At the r²SCAN level, Cd substituting for In in InAl4P3Sb2 in R3m (1 in 4) shows a theoretical max. energy gap near EF of 0.707 eV and a theoretical ε(lowest unoccupied) − ε(highest occupied) of 0.000 eV.
At the BLYP level, O substituting for Cl (2-fold site) in MgTl2Cl4 in C2/m (12.5% O) shows a total spin magnetic moment of the cell of 1 μ_B and a largest local magnetic moment (spin contribution) of 0.664 μ_B.
At the PET-OMAD-S (machine-learned potential) level, the (001) surface of rock-salt NaCl in Fm-3m (14.0 Å film) shows a surface energy σ of 0.2 J m⁻². Experiment gives it a surface energy of 0.3 J/m² ((001) face, extrapolated to 0 K, cleavage or contact angle).
At the HSE12 level, the (100) surface of SrSbO2Cl in Cmcm (5.6 Å film) shows a theoretical smallest valence-to-conduction band gap at the same k-point of 3.498 eV.
At the r2SCAN+rVV10 level, a sheet of monoclinic AsSe2 in C2/m, No. 12 (3-layer) shows an electron band mass of 0.21 m₀.
At the GGA-PBEsol level, As_S in a sheet of TiSSe (1 of 12 replaced) shows a theoretical ε(lowest unoccupied) − ε(highest occupied) of 0.000 eV.
At the r²SCAN level, a (11-20)-oriented rhombohedral AgAu2PdCa4 surface in R-3m, No. 166 (film 7.6 angstroms in thickness) shows an E_vac − EF of 2.9 eV.
At the r²SCAN level, Ta5Pt in Cmmm shows a density of states within about 0.2 eV of the Fermi energy of 0.730 states/eV per atom.
At the r²SCAN level, a neutral C vacancy in CSi7 in P-4m2 (32-atom cell) shows a density of states within about 0.4 eV of the Fermi energy of 0.075 states/eV per atom.
At the GGA-PBEsol level, the (11-20) surface of PdAs2O6 in P-31m (9.8 Å film) shows a surface energy σ of 0.9 J m⁻².
At the GGA-PBEsol level, Fe2PtNi6 in C2/m shows a density of states within about 0.4 eV of the Fermi energy of 1.071 states/eV per atom, a near-EF spin polarization of -50.06 % and a largest local magnetic moment (spin contribution) of 2.783 μ_B.
According to r²SCAN, Ta_Y in tetragonal AgRuY2C in P4/mmm, No. 123 (1 of 12 replaced) has a density of states within about 0.4 eV of the Fermi energy of 0.413 states/eV per atom.
According to r²SCAN, Ge_Si^{×} (next to 2 Ge and 2 Si) in tetragonal SnGeSi4 in I-4m2, No. 119 (30-atom supercell, referenced to the pure elements) has a formation energy E_f of 0.0 eV.
According to LDA, tetragonal AlFe2 in I41/amd, No. 141 (remark: doubtful: it includes the strain energy of another functional's geometry) has a formation enthalpy of -0.2 eV/atom.
At the LDA level, a sheet of monoclinic Sb2SeTe2 in P2/m, No. 10 (2-layer) shows a theoretical smallest valence-to-conduction band gap at the same k-point of 0.381 eV. When bulk Sb2SeTe2 (R-3m) is measured, the band gap is 0.34 eV (296 K, optical transmission).
At the HSE level, Si_In in tetragonal GaInSb2 in I-42d, No. 122 (1 of 8 replaced) (remark: doubtful: it includes the strain energy of another functional's geometry) shows a substitution energy of 1.7 eV.